First-principles data

Within r²SCAN, the 119Sn Mössbauer spectrum of Ru$_2$NbSn (space group I4/mmm) is found to have a δ$_{IS}$ (Sn, rel. to CaSnO$_3$ or SnO$_2$) of 1.21 mm/s, a Sn quadrupole splitting of 0.08 mm/s, a Sn-site V$_{zz}$ of -0.91 ×10²¹ V/m² and a (V$_{xx}$ − V$_{yy}$)/V$_{zz}$ at the Sn site of 0.00.
Within r²SCAN, Ti4GeAsN2 (space group P-6m2) is found to have a per-atom electron population of the occupied As(4s) states of 1.6, an arsenic 4s band centre (filled states only, Fermi level at zero) of -11.78 eV, a per-atom electron population of the occupied As(4p) states of 3.6, an arsenic 4p band centre (filled states only, Fermi level at zero) of -3.82 eV, a per-atom electron population of the occupied N(2p) states of 4.1 and a nitrogen 2p band centre (filled states only, Fermi level at zero) of -5.60 eV.
TmZn3 (space group Pnma) was studied in r²SCAN, where its B$_0$ equals 86 GPa.
Co$_3$Ni (space group Cmmm) was studied in r²SCAN, where its L* value equals 82, its a* value equals 4, its CIELAB b* (+ yellow, − blue) equals 1 and its C* value in CIELAB color space equals 4.
Within r²SCAN, ScPd$_3$Si$_2$ (space group C2/m) is found to have an avg. Bader vol. (Sc) of 11.6 Å3, an avg. Bader vol. (Pd) of 18.5 Å3 and an avg. Bader vol. (Si) of 13.9 Å3.
Within r²SCAN, Ti$_4$Mo$_2$C$_3$P$_3$ (space group C2/c) is found to have an imaginary part of the dielectric constant due to interband transitions at 3 eV of 16 and an imaginary part of the dielectric constant due to interband transitions at 5 eV of 11.
Within r²SCAN, Hg$_2$Zn$_2$O$_2$(SO$_4$)$_2$·H$_2$O (space group Pbcm) is found to have a mean net atomic charge of Hg from Bader analysis of 1.10 e, a mean net atomic charge of Zn from Bader analysis of 1.46 e, a mean net atomic charge of H from Bader analysis of 0.65 e, a mean net atomic charge of S from Bader analysis of 4.09 e and a mean net atomic charge of O from Bader analysis of -1.33 e.
Within r²SCAN, LuOsO$_4$ (space group P$\bar{1}$) is found to have a magnitude of the spin contribution to the osmium magnetic moment in the presence of SOC of 1.06 μB.
Cu$_3$Te$_2$S$_2$ (space group C2/m) was studied in r²SCAN, where its reflectivity (450 nm) equals 45 %, its reflectivity (550 nm) equals 48 %, its reflectivity (633 nm) equals 48 % and its reflectivity (650 nm) equals 48 %.
12R-PbI$_2$ was studied in r2SCAN shifted to the HSE06 gap + spin-orbit coupling, where its refractive index extrapolated to infinite wavelength equals 2.57, its high-frequency dielectric constant ε$_∞$ equals 6.59, its real refractive index (589 nm) equals 2.98, its long-wavelength birefringence equals 0.088, its birefringence Δn at 589 nm equals 0.266 and its photon energy hν at the 1 per micron onset of direct absorption equals 2.12 eV. Measurements on PbI2 (P-3m1) find a refractive index of 2.7 and an electronic permittivity of 7.2 (single crystal, in the basal plane, 300 K, spectroscopic ellipsometry).
TaCoRuSn (space group F-43m) was studied in HSE, where its calculated E$_g$ (direct) equals 1.80 eV.
Within r2SCAN+rVV10, C$_{16}$H$_{16}$CuO$_4$ (space group P$\bar{1}$) is found to have a conduction-band effective mass along a of 13 m0.